DFT results

r2SCAN+rVV10 gives At1 Hg1 (I4/mmm, tetragonal) a volume per atom of 36.9 Å³/atom.

PBEsol gives Ac6 Co1 Pd2 (P-62m, hexagonal) a volume per atom of 29.9 Å³/atom.

r2SCAN predicts that O1 Zr8 (P-3m1, trigonal) has a volume per atom of 21.2 Å³/atom.

r2SCAN predicts that Cd1 Cu1 Pt2 (P4/mmm, tetragonal) (NSP calculation) has a volume per atom of 15.2 Å³/atom.

r2SCAN gives Lu2 P4 Y3 (C2/m, monoclinic) a volume per atom of 24.0 Å³/atom.

r2SCAN+rVV10 gives Ge1 Mg1 Na2 S4 (Pc, monoclinic) a volume per atom of 21.7 Å³/atom.

r2SCAN predicts that Br1 Cd1 Cl2 Rb1 (Cmmm, orthorhombic) has a volume per atom of 29.7 Å³/atom.

r2SCAN+U gives Mg1 Mn4 O8 (Imm2, orthorhombic) a volume per atom of 11.1 Å³/atom.

HSEsol predicts that sulvanite-type Cu<sub>3</sub>TaTe<sub>4</sub> has a volume per atom of 25.8 Å³/atom.

r2SCAN predicts that F6 Sc1 Y1 (P-1, triclinic) has a volume per atom of 12.1 Å³/atom.

r2SCAN predicts that Hf1 Ni6 Ti1 (P-6m2, hexagonal) has a volume per atom of 12.0 Å³/atom.

r2SCAN predicts that La1 Ni1 P1 (I4<sub>1</sub>md, tetragonal) has a volume per atom of 19.1 Å³/atom.

r2SCAN predicts that O4 Re1 Ti1 (Cmmm, orthorhombic) has a volume per atom of 10.8 Å³/atom.

PBEsol gives Cr1 O6 Rb3 Sc2 (R-3m, rhombohedral) a volume per atom of 13.8 Å³/atom.

PBE predicts that F6 Hg1 K2 (Fm-3m, cubic) has a volume per atom of 18.4 Å³/atom.

r2SCAN predicts that P1 S1 U2 (C2/c, monoclinic) has a volume per atom of 22.4 Å³/atom.

r2SCAN predicts that Co1 P2 W1 (P6<sub>3</sub>/mmc, hexagonal) has a volume per atom of 13.1 Å³/atom.

r2SCAN predicts that Fe4 H3 Pd3 (R3, rhombohedral) has a volume per atom of 10.2 Å³/atom.

PBE predicts that Au1 Co1 S2 (R-3m, rhombohedral) has a volume per atom of 17.1 Å³/atom.

PBE predicts that As1 Cr1 Rh1 (P-62m, hexagonal) has a volume per atom of 14.9 Å³/atom. In experiments on As1 Cr1 Rh1 (P-62m), the volume is 14.58 Å³/atom (diffraction).

r2SCAN predicts that Zr3Ti2Sb3S (P63/mcm) has a volume per atom of 19.7 Å³/atom.

r2SCAN predicts that Ca3 Ga1 Ni5 (I2<sub>1</sub>2<sub>1</sub>2<sub>1</sub>, orthorhombic) has a volume per atom of 15.7 Å³/atom.

r2SCAN predicts that Pb3 Se1 Y1 Zr4 (Cmcm, orthorhombic) has a volume per atom of 23.2 Å³/atom.

r2SCAN gives Cs1 F4 Hg2 Rb3 (P4mm, tetragonal) a volume per atom of 25.9 Å³/atom.